With PBEsol, we obtain for tetragonal BaFe2As2 (space group I4/mmm) (+1% biaxial strain in the (001) plane) a lattice constant a of 3.948 Å, a lattice constant c of 12.17 Å, a density of 6.983 g/cm³, a mean distance to the nearest neighbour of 2.509 Å, a shortest distance from As to its first shell of neighbours of 2.296 Å and a longest distance from As to its first shell of neighbours of 2.296 Å. Experimentally, unstrained BaFe2As2 (I4/mmm) has a = 3.963, c = 13.022 Å (powder XRD). Calculations on Al2Ta (space group P6/mmm, No. 191) with PBEsol yield a volume of 16.0 Å³ per atom.